Computed values

crystal	symmetry	case	functional	remark	result	measured
cubic InIr4Y	F-43m, No. 216	-	PET-OMat-S (machine-learned potential)	-	volume 17.7 Å³ per atom	-
tetragonal ordered BeSn0.5Si0.5As2	I-4, No. 82	-	r2SCAN meta-GGA	-	lowest optical phonon at the zone centre (negative if imaginary) 100.8 cm⁻¹	-
trigonal TlPbNaBr6	P312, No. 149	-	DD-r2SCANH	-	calculated smallest direct gap 3.238 eV	-
Hg7Se2Te5	R3m	-	PET-MAD-S 1.6 (machine-learned potential)	-	volume 33.9 Å³ per atom	-
orthorhombic Be3CdS3Se	Pmm2, No. 25	-3% axial strain in the [100] direction	DFT-LDA	-	calculated band gap 2.14 eV	-
MnCo2Ge	Fm-3m	-	r2SCAN+rVV10	-	density of states within about 0.2 eV of the Fermi level 0.316 states/eV per atom; mean Fermi velocity 5.404 10⁵ m/s; spin polarisation near the Fermi level 81.13 %; largest spin moment on one atom 3.226 μB	ordered moment 3.61 μB (for Mn, spin moment, neutron scattering)
HgBeC4N4S4	I-4	-	r2SCAN meta-GGA	-	lowest optical phonon at the zone centre (negative if imaginary) 34.12 cm⁻¹; mean electronic relative permittivity 3.428; long-wavelength refractive index (mean over directions) 1.851; birefringence (extraordinary less ordinary index) -0.169	-
Mn3Ni	Pm-3m	-	GAM	doubtful; without LO-TO splitting	highest zone-center phonon frequency 288 cm⁻¹	-
PbTiTeO6	P312	-	DFT-LDA	-	mean electronic relative permittivity 5.168; long-wavelength refractive index (mean over directions) 2.273	-
cubic IrRuMnNb	F-43m, No. 216	+0.5% isotropic strain within the (111) plane	HSE06 hybrid DFT	-	density of states within about 0.2 eV of the Fermi level 0.118 states/eV per atom; spin polarisation near the Fermi level -10.66 %; largest spin moment on one atom 4.289 μB; energy relative to the unstrained cell 1.077 meV/atom; mean in-plane stress, positive in tension 2.297 GPa	-
AuAlSe2	C2/m	-	DFT (PBEsol)	-	volume 22.6 Å³ per atom	-
L12 PtFe3	Pm-3m, No. 221	-3% isotropic strain within the (111) plane	r2SCAN meta-GGA	-	lattice constant a 3.717 Å; density 11.76 g/cm³; mean distance to the nearest neighbour 2.568 Å; shortest distance from Fe to its first shell of neighbours 2.568 Å; longest distance from Fe to its first shell of neighbours 2.687 Å; strain normal to the (111) plane 3.676 %	unstrained PtFe3 (L12 cubic, Pm-3m): a = 3.75 Å (300 K)
D019 WIr3	P63/mmc	-	PET-OMat-S (machine-learned potential)	-	lowest optical phonon at the zone centre (negative if imaginary) 81.79 cm⁻¹	-
hexagonal PtSrSb	P63/mmc, No. 194	-	BEEF-vdW	-	formation energy -0.93 eV per atom	-
monoclinic NbScSe4	P2/c, No. 13	-	r2SCAN meta-GGA	-	volume 24.3 Å³ per atom	-
hexagonal CoIrTa	P63/mmc, No. 194	-	r2SCAN meta-GGA	without LO-TO splitting	highest zone-center phonon frequency 242 cm⁻¹	-
Ta2NbMo2Rh	I4/mmm	-	PET-MAD-S 1.6 (machine-learned potential)	-	shear modulus (Hill average) 79.82 GPa; Young's modulus (Hill average) 210.4 GPa; highest zone-centre vibration of the computed cell 246.6 cm⁻¹; energy of mixing from Ta3Mo2Rh and Nb3Mo2Rh in the P4/mmm structure -8.537 meV/atom; Poisson's ratio (Hill average) 0.318; longitudinal speed of sound in a polycrystal 4.875 km/s	-
tetragonal Cu4W	I4/m, No. 87	-	MACE-MPA-0 (machine-learned potential)	doubtful: it relaxed to a cell whose proportions differ from the given one's by over 8%; without LO-TO splitting	highest zone-center phonon frequency 204 cm⁻¹	-
tetragonal In3CuP2Se2	P-4m2, No. 115	-	r2SCAN+rVV10	-	calculated smallest direct gap 0.207 eV	-
rhombohedral Ga2Zn2Ca2Sr	R-3m, No. 166	-	r2SCAN+SOC	-	density of states within about 0.2 eV of the Fermi level 0.347 states/eV per atom	-
trigonal ordered Hf1.5Zr0.5BS	P3m1, No. 156	-	r2SCAN meta-GGA	-	resistivity at 300 K 24.7 μΩ cm	-
cubic ZnBa2SeO6	Fm-3m, No. 225	-	PET-OMat-S (machine-learned potential)	-	volume 13.3 Å³ per atom	-
cubic AlNiRuMn	F-43m, No. 216	+2.25% axial strain in the [001] direction	HSE06 hybrid DFT	without LO-TO splitting	highest zone-center phonon frequency 302 cm⁻¹	-
tetragonal VTiGe	I4/mmm, No. 139	-	WC	-	density of states within about 0.2 eV of the Fermi level 0.584 states/eV per atom	-
cubic PtTiSi	F-43m, No. 216	-	HSE06 hybrid DFT	-	calculated band gap 1.70 eV	-
rhombohedral Al2Ga3N4Sb	R3m, No. 160	-	DFT (PBEsol)	without LO-TO splitting	highest zone-center phonon frequency 768 cm⁻¹	-
orthorhombic CsHO	Cmc21, No. 36	+1.5% isotropic strain within the (001) plane	HSE06 hybrid DFT	without LO-TO splitting	highest zone-center phonon frequency 3762 cm⁻¹	-
Li2ZrGeN2O2	Pmm2	-	DFT (PBEsol)	doubtful: the cell and its end members may not have kept one structure	energy of mixing from LiGeNO and LiZrNO in the Pmmn structure 114.7 meV/atom	-
trigonal B3P2Sb	P3m1, No. 156	+1.5% isotropic strain within the (0001) plane	r2SCAN meta-GGA	-	strain normal to the (0001) plane -0.320 %	-
orthorhombic VNbO5	Ama2, No. 40	+2.4% isotropic strain within the (001) plane	HSE06 hybrid DFT	-	calculated smallest direct gap 3.425 eV	-
rhombohedral CdPb6STe6	R3m, No. 160	+1.5% isotropic strain within the (0001) plane	r2SCAN meta-GGA	-	calculated smallest direct gap 0.891 eV	-
luzonite-type In0.25Ga0.75N	-	+1% axial strain in the [110] direction	MN15-L	-	calculated smallest direct gap 1.233 eV	In0.25Ga0.75N (alloy, P63mc): band gap 2.55 eV (film, 105 nm, 295 K, optical transmission)